{"formula": "Hg2ZnTe3(010)", "sg": "Imm2, no. 44", "case": "13.3 Å film", "xc": "DFT-LDA", "IP [eV]": 5.04}
{"formula": "bismuth oxybromide", "case": "two-dimensional crystal", "xc": "DFT (PBEsol)", "IP [eV]": 7.19}
{"formula": "ordered Cd0.5Zn0.5O(11-20)", "sg": "P3m1, no. 156", "case": "5.2 Å film", "xc": "HSE06@PBE", "IP [eV]": 7.10}
{"formula": "TlGaPAs(11-20)", "sg": "R3m, no. 160", "case": "4.1 Å film", "xc": "DFT-LDA", "IP [eV]": 5.30}
{"formula": "wurtzite gallium nitride(10-10)", "case": "5.6 Å film", "measured": "GaN (P63mc): ionisation energy = 7.5 eV (p-type; sum of electron affinity and band gap)", "xc": "DFT (PBEsol)", "IP [eV]": 5.79}
{"formula": "zinc blende aluminum arsenide(110)", "sg": "F-43m, no. 216", "case": "12.0 Å film", "measured": "AlAs (F-43m): ionisation energy = 6 eV", "xc": "DFT (PBEsol)", "IP [eV]": 5.36}
{"formula": "ordered InTe0.5Se0.5", "sg": "P63mc, no. 186", "case": "two-dimensional crystal, 2 layers", "xc": "DFT-LDA", "remark": "doubtful", "IP [eV]": 5.34}
{"formula": "Si2CGe", "sg": "Pmn21", "case": "(100) surface, 10.0 Å film", "xc": "DFT (r2SCAN)", "IP [eV]": 5.03}
{"formula": "Ga3As2Sb", "sg": "P3m1", "case": "(11-20) surface, 8.2 Å film", "xc": "DFT (PBEsol)", "IP [eV]": 4.79}
{"formula": "InGaSe2", "sg": "P63mc", "case": "sheet, 4 layers", "xc": "HSE06@PBE", "remark": "doubtful", "IP [eV]": 5.41}
{"formula": "Ge2Bi2InGaSe8", "case": "two-dimensional crystal", "xc": "optB88-vdW", "remark": "doubtful", "IP [eV]": 5.64}
{"formula": "rock salt potassium chloride(110)", "case": "13.3 Å film", "measured": "KCl (Fm-3m): ionisation energy = 8.6 eV (slow-electron absorption)", "xc": "HSE06@PBE", "IP [eV]": 6.81}
{"formula": "ReAg2Cl6", "sg": "R-3, no. 148", "case": "two-dimensional crystal, 1 layer", "xc": "r2SCAN+rVV10", "IP [eV]": 6.71}
{"formula": "InGaSSe", "sg": "R3m", "case": "sheet, 4 layers", "xc": "PBE0@PBE", "remark": "doubtful", "IP [eV]": 5.28}
{"formula": "B27 titanium monosilicide(100)", "case": "6.5 Å film", "xc": "DFT (r2SCAN)", "IP [eV]": 2.95}
{"formula": "strontium chloride(010)", "sg": "Pnnm, no. 58", "case": "13.3 Å film", "xc": "DFT (PBE)", "IP [eV]": 7.53}